DFT results

Formula	Space group	Case	Method	Remark	Result	expt.
delta-GaSe	-	nanosheet, 1L	r2SCAN+D3(BJ)-ATM	-	electron affinity 3.49 eV	GaSe (phase not stated): electron affinity 3.35 eV
Ta3WMo2	Amm2	-	EAM (force field)	-	bulk modulus 235 GPa	-
Ge$_{4}$Si	C2/m	neutral Si$_\text{Ge}$ (site 2 of 4), Si-rich limit, 30-atom supercell	LDA	-	formation energy 0.06 eV	-
Hf$_{2}$TiSe$_{6}$ (hafnium titanium selenide)	C2/m	nanosheet, 2 monolayers	PBE+D3(BJ)	doubtful	density of states within about 0.2 eV of the Fermi level 0.129 states/eV per atom	-
In$_{2}$PN	P-4m2	neutral V$_\text{P}$, 32 atoms per supercell, pure elements as reference	PET-OMat-S (machine-learned potential)	-	formation energy 0.71 eV	-
Sn2S3Se	Ima2	neutral S interstitial, 24-atom cell	HSE06@PBE	-	calculated widest gap near the Fermi level 0.901 eV; calculated gap between filled and empty levels 0.901 eV	-
Si$_{3}$Ge$_{3}$N$_{8}$	R-3m	-	PBEsol	-	static dielectric constant 14.9	-
IrO2	P42/mnm	(001) surface, 4.7 Å film	PBE	-	work function 4.68 eV	-
PdNiSi2	Pmm2	(110) surface, 4.6 Å film	PBEsol	-	surface energy 1.06 J/m2	-
2H-SnS$_{2}$	-	nanosheet, 2 monolayers	PBEsol+D3(BJ)	-	electron affinity 5.17 eV	SnS2 (P-3m1): electron affinity 4.24 eV
Co2Ni2Cu	R-3m	(10-11) surface, 4.2 Å film	r2SCAN+rVV10	-	net magnetic moment 1.11 μB/atom	-
Ge$_{2}$InSbTe$_{5}$	P3m1	neutral V$_\text{In}$, periodic cell with 36 atoms	rVV10	-	mean outward shift of the defect site's first shell of neighbours -0.076 Å; largest shift of a host atom 0.492 Å	-
InAl$_{2}$PAs$_{2}$ (100) surface	Imm2	8.2 Å thick	HSE06@PBE	-	calculated smallest direct gap 2.238 eV	-
rocksalt MgSe (110) surface	-	9.7 Å thick	PBE	-	ionization energy 4.82 eV	-
WMoSi$_{4}$ (tungsten molybdenum silicide)	C2/m	-	PBEsol	doubtful: it includes the strain energy of another functional's geometry	formation energy -0.52 eV/atom	-
Al$_{2}$PAs	P3m1	Be$_\text{Al}$ (site 4 of 6), sublattice concentration 1/24	LDA	-	calculated widest gap near the Fermi level 1.092 eV; calculated gap between filled and empty levels 0.000 eV	-
tetragonal LaC2	I4/mmm	(001) surface, 13.1 Å film	PBEsol	-	work function 4.14 eV	-
Ga$_{2}$TeSe	R3m	Bi$_\text{Te}$, ε$_{biaxial}$ = -1%, strain plane (0001) in the ordered-cell basis, doping level 1/7	optB88-vdW	-	calculated widest gap near the Fermi level 0.278 eV; calculated gap between filled and empty levels 0.000 eV	GaTe0.5Se0.5 (alloy, monoclinic, C2/m): band gap 1.8 eV (nanostructure, photoluminescence)
LaRu$_{2}$Al$_{2}$B (lanthanum ruthenium aluminum boride)	P4/mmm	neutral V$_\text{B}$, 24 atoms per supercell, pure elements as reference	r2SCAN	-	formation energy 1.93 eV	-
GeSi$_{7}$C$_{8}$	P3m1	Ga$_\text{Si}$ (site 6 of 7), 4.76% Ga doping	PBE	doubtful	net spin moment of the cell 0.364 μB; largest spin moment on one atom 0.023 μB	-
Ru$_{2}$Sb$_{2}$TeS	P2$_{1}$	-	PBE	-	bulk modulus 117 GPa	-
ZrMoN$_{2}$ (zirconium molybdenum nitride)	P-6m2	O$_\text{N}$, sublattice concentration 1/18	r2SCAN	-	density of states within about 0.4 eV of the Fermi level 0.469 states/eV per atom	-
ZrSnGe2O8	P-1	-	MACE-MPA-0 (machine-learned potential)	-	volume 10.4 Å³/atom	-
W3MoSi8	Cmmm	neutral W vacancy (site 1 of 2), 36-atom cell	r2SCAN	-	density of states within about 0.4 eV of the Fermi level 0.106 states/eV per atom	-
AlSb (aluminum antimonide)	-	(110)-oriented film, approximately 9 Å thick, with As on the outermost Sb sites	HSE06@PBE	-	calculated smallest direct gap 1.571 eV	-
Nb$_{2}$S$_{3}$Te	P3m1	neutral Te$_\text{S}$ (site 3 of 3), 24 atoms per supercell, pure elements as reference	optB88-vdW	doubtful: it includes the strain energy of another functional's geometry	formation energy 1.79 eV	-
LuSi2TaO8	I-4	neutral Si vacancy (site 1 of 2), 24-atom cell	mBJ	-	net spin moment of the cell 4 μB; largest spin moment on one atom 0.763 μB	-
ScAlO3	R3c	-	LDA	-	lattice constant a 5.031 Å; lattice constant c 13.00 Å	-
InScO$_{3}$ (indium scandium oxide)	R3c	-	PW91	-	formation energy -2.56 eV/atom	-
WNb2	P-3m1	neutral W-on-Nb antisite, under +1% of biaxial strain in the (0001) plane ({111} on the underlying cubic axes), 27-atom cell, W-rich	r2SCAN	doubtful: it includes the strain energy of another functional's geometry	formation energy -0.05 eV	-
Fe$_{2}$GeSi	P2$_{1}$	-	PBEsol	-	formation energy -0.38 eV/atom	-
Ga$_{4}$AlP$_{5}$ (gallium aluminum phosphide)	I-4	-	PBE	without LO-TO splitting	highest zone-center phonon frequency 418 cm-1	-